Simulation summary

rev-vdW-DF2 run on trigonal Ta2W2Se5Te3 (P3m1, no. 156) finished: theoretical density = 9.042 g/cm3, ⟨dNN⟩ = 2.627 angstrom, length of lattice vector a = 3.461 angstrom, c = 26.69 angstrom, mean distance between the tantalum site and the 6 closest atoms = 2.649 angstrom
HSE06@PBE run on monoclinic InAlS3 (Cm, no. 8) finished: calculated minimum vertical band gap = 2.608 eV
PBE+D3(BJ) run on monoclinic AuInI4 (C2/m, no. 12), at 3 GPa finished: cell volume per atom = 31 A^3/atom
DFT-r2SCAN run on monoclinic CaZrMn4Si4 (C2/m, no. 12) finished: magnetic moment per atom = 0.9 μB per atom
HSE06@PBE run on GeSSe, 2D slab, on the lattice of SnSSe finished: calculated minimum vertical band gap = 1.402 eV
r²SCANh run on AlInGa2S6 (R3) finished: calculated band gap = 2.1 eV
MACE-MPA-0+D3(BJ) (machine-learned potential) run on rhombohedral Sc2InAlO6 (R3, no. 146) (remark: without LO-TO splitting) finished: highest optical phonon frequency at Γ = 650 cm-1
DFT-PBEsol run on In3GaAs4 (Pmmm), at 3 GPa finished: DOS within ~0.2 eV of EF = 0.396 states/eV per atom
r²SCAN+rVV10 run on orthorhombic In3PAs2 (Imm2, no. 44) finished: CBM effective mass = 0.03 m_e
DFT-PBEsol run on L10 PtFe (P4/mmm) finished: DOS within ~0.4 eV of EF = 1.117 states/eV per atom, highest spin magnetic moment among all atomic sites = 2.878 μ_B; vs lab value: ordered moment = 2.8 μB (for Fe, by neutron diffraction, on a bulk sample)
MACE-MPA-0 (machine-learned potential) run on spinel CdRh2O4 finished: cell volume per atom = 13 A^3/atom
DFT-PBE run on Sr2OF2 (Cmmm) (remark: doubtful: it includes the strain energy of another functional's geometry) finished: E_form = -3.2 eV/atom
PBE+D3 run on tiemannite (mercuric selenide) finished: cell volume per atom = 30 A^3/atom; vs lab value: volume = 27.98 Å³/atom (diffraction)
DFT-PBE run on Co3NiSi8 (I4/mmm), +1% biaxial strain in the (001) plane finished: lattice strain Δd/d0 of the (001) planes = -1.141 %
DFT-PBEsol run on cubic CaCoO3, at 8 GPa finished: length of lattice vector a = 3.655 angstrom, theoretical density = 5.000 g/cm3, ⟨dNN⟩ = 1.979 angstrom, shortest Ca nearest-neighbour distance = 2.584 angstrom, largest Ca–ligand distance in the first coordination shell = 2.584 angstrom, ΔV/V = -3.929 %; vs lab value: CaCoO3 (cubic perovskite, Pm-3m) at ambient pressure: a = 3.734 Å
PET-OMat-S (machine-learned potential) run on orthorhombic Ta2WMoC4 (Amm2, no. 38) finished: compression modulus = 315 GPa
MACE-MPA-0 (machine-learned potential) run on orthorhombic MnNiF4 (Cmmm, no. 65), +1.5% biaxial strain in the (100) plane finished: E_strain = 4.389 meV/atom, direction-averaged in-plane stress σip (positive for tension) = 3.566 GPa
Tersoff (force field) run on tetragonal GeSi3 (P-4m2, no. 115), +2% biaxial strain in the (100) plane finished: lowest zone-centre optic mode frequency (negative when imaginary) = 208.6 cm-1
DFT (LDA) run on L10 AuCu, +1% biaxial strain in the (001) plane finished: DOS within ~0.2 eV of EF = 0.289 states/eV per atom, direction-averaged in-plane stress σip (positive for tension) = 1.109 GPa
PET-OMat-S (machine-learned potential) run on WSeTe, 2D slab finished: E_form = -0.2 eV/atom
DFT-PBE run on cubic MgTe (magnesium telluride) (F-43m, no. 216) finished: compression modulus = 34 GPa
PBE+D3(BJ) run on trigonal AuSbPBr (P3m1, no. 156), on the lattice of AuSbPCl finished: ⟨dNN⟩ = 2.466 angstrom, average first-shell bond length around the Br site = 2.699 angstrom
DFT-PBEsol run on cubic Pb2ZrRuO6 (Fm-3m, no. 225), at 8 GPa finished: DOS within ~0.2 eV of EF = 0.311 states/eV per atom, spin polarisation near the Fermi level = -64.03 %, highest spin magnetic moment among all atomic sites = 1.002 μ_B
SevenNet-l3i5 (machine-learned potential) run on cubic Li2PtGa (F-43m, no. 216), +3% biaxial strain in the (110) plane finished: E_strain = 9.823 meV/atom, direction-averaged in-plane stress σip (positive for tension) = 3.488 GPa
HSE06@PBE run on willemite-II trisilicon tetranitride, +2.4% uniaxial strain along [001] finished: calculated band gap = 5.5 eV; vs lab value: unstrained Si3N4 (amorphous): band gap = 5.0 eV (approximate value)
DFT-r2SCAN run on rhombohedral SnSi3Ge4 (R3m, no. 160) (remark: doubtful: so small a gap may close between the k-points) finished: calculated band gap = 0.0 eV
DFT-PBEsol run on monoclinic Sc5YN6 (C2/m, no. 12) finished: cell volume per atom = 12 A^3/atom
rev-vdW-DF2 run on trigonal Lu2Ge2O5 (P-3m1, no. 164) finished: cell volume per atom = 14 A^3/atom
DFT-PBEsol run on GeSe (germanium monoselenide), 2D slab, +3% uniaxial strain along a shortest lattice vector (remark: doubtful: the k-points may have missed a band edge, or a crossing of bands) finished: calculated band gap = 0.8 eV
AM05 run on trigonal TaCrSiC (P-3m1, no. 164), at 15 GPa finished: DOS within ~0.2 eV of EF = 0.656 states/eV per atom
DFT-PBEsol run on tetragonal LiAu3 (I4/mmm, no. 139) finished: DOS within ~0.2 eV of EF = 0.234 states/eV per atom, ⟨vF⟩ = 10.84 10⁵ m/s
DFT-PBE run on hexagonal Ba2CuSe3 (P-6, no. 174) finished: length of lattice vector a = 7.566 angstrom, c = 4.902 angstrom, theoretical density = 3.929 g/cm3, ⟨dNN⟩ = 2.632 angstrom